Formula	Space group	Case	Functional	Remark	Result	experiment
Pd3 Zn2	Cmcm	same cell size and shape as Ti2Pd3	DFT (PBE)	-	density of states within about 0.4 eV of the Fermi level 0.412 states/eV per atom	-
C7 Nb6 Ta1	R-3m	+3% [11-20] uniaxial strain	PET-MAD-S 1.6 (machine-learned potential)	-	energy relative to the unstrained cell 7.434 meV/atom; uniaxial stress, positive in tension 7.664 GPa	-
K2MgH4	I4/mmm	+1.2% biaxial strain in the (001) plane	PBE+D3(BJ)	-	volume 15.6 Å³ per atom	unstrained K2MgH4 (I4/mmm): volume = 15.82 Å³/atom (diffraction)
Ce1 H6 La1	R-3m	(11-20) plane strained biaxially by +1.5%	MACE-MPA-0 (machine-learned potential)	-	energy relative to the unstrained cell 2.618 meV/atom; mean in-plane stress, positive in tension 2.634 GPa	-
PdLiAl4	R-3m	at 7.5 GPa	DFT (PBEsol)	-	calculated band gap 0.00 eV	-
Ni3 Pt1 Si4	Pm	same cell size and shape as PtNi3Ge4	DFT (PBE)	doubtful: the result may have an error that comes from the set-up or the analysis	mean distance from the Si site to its first shell of neighbours 2.535 Å	-
Al2 Ni1 Ti1	Pmc21	-	DFT-LDA	-	calculated band gap 0.00 eV	-
In1 Li1 O1	P4/mmm	pressurized to 10 GPa	PW91	-	density of states within about 0.2 eV of the Fermi level 0.137 states/eV per atom	-
Cr2 F5	C2/c	-	DFT (PBE)	-	formation energy -2.46 eV per atom	-
ordered PbZr0.5Ti0.5O3	Pmm2	(001) plane strained biaxially by -1.6%	WC	doubtful	mean electron effective mass 1.00 electron masses	-
Ge1 Sb1 Sn2	Cm	-	PBE+D3	without LO-TO splitting	highest zone-center phonon frequency 151 cm⁻¹	-
Hf1 N6 Nb3 Ti2	C2/m	-1% [001] uniaxial strain	r2SCAN meta-GGA	-	calculated band gap 0.00 eV	-
Mn2 O5 Sr2	Pbam	(010) plane strained biaxially by +0.75%	r2SCAN meta-GGA	not the ground state	longest distance from O to its first shell of neighbours 2.028 Å; strain normal to the (010) plane -0.671 %	-
Ba2 Cu1 O6 Sc2	I4/mmm	-	DFT (PBE)	-	formation energy -2.37 eV per atom	-
Cu2 Mg3 O5	Immm	-	DFT (PBE)	-	density of states within about 0.2 eV of the Fermi level 0.531 states/eV per atom; spin polarisation near the Fermi level -87.27 %; largest spin moment on one atom 0.614 μB	-
Se1 Zn1	-	-1% [111] uniaxial strain	DFT (PBEsol)	doubtful	mean electronic relative permittivity 7.423; long-wavelength refractive index (mean over directions) 2.724	unstrained Se1 Zn1 (F-43m): electronic permittivity = 5.9, refractive index = 2.41 (mid-infrared)
Cl1 O1 V1	Pmmn	(001)-plane biaxial strain: -2.4%, cell clamped out of plane	r²SCAN+D3(BJ)	-	net magnetic moment 0.67 μB per atom	-
Bi1 Nb1 O6 Pb2	Pmm2	-	r2SCAN meta-GGA	-	density 7.958 g/cm³; mean distance to the nearest neighbour 2.083 Å; lattice constant a 3.924 Å; lattice constant b 7.958 Å; lattice constant c 5.427 Å; mean distance from the Bi site to its 6 nearest neighbours 2.432 Å	-
Ba2CaMoO6	Fm-3m	-	DFT (PBE)	-	lowest optical phonon at the zone centre (negative if imaginary) -93.82 cm⁻¹; mean electronic relative permittivity 4.784; long-wavelength refractive index (mean over directions) 2.187; birefringence (extraordinary less ordinary index) 0.000	-
C1 V1	Fm-3m	same cell size and shape as TiC	DFT-LDA	without LO-TO splitting	highest zone-center phonon frequency 446 cm⁻¹	-
C1 O8 Si1 Sn2	C2	-	PBEsol+D3(BJ)	-	mean electron effective mass 0.62 electron masses	-
Hf1 N3 Zr2	P2/m	-	DFT (PBE)	-	density of states within about 0.4 eV of the Fermi level 0.310 states/eV per atom; energy relative to the P21/m order 3.489 meV/atom	-
Mg1 Pb1 Sn1	Fmmm	same cell size and shape as AgPbSn	r2SCAN meta-GGA	-	calculated band gap 0.00 eV	-
CsCl-type CsBr	-	pressurized to 3 GPa	HSE06@PBE	-	calculated smallest direct gap 5.851 eV	CsBr (Pm-3m) at ambient pressure: band gap = 7.3 eV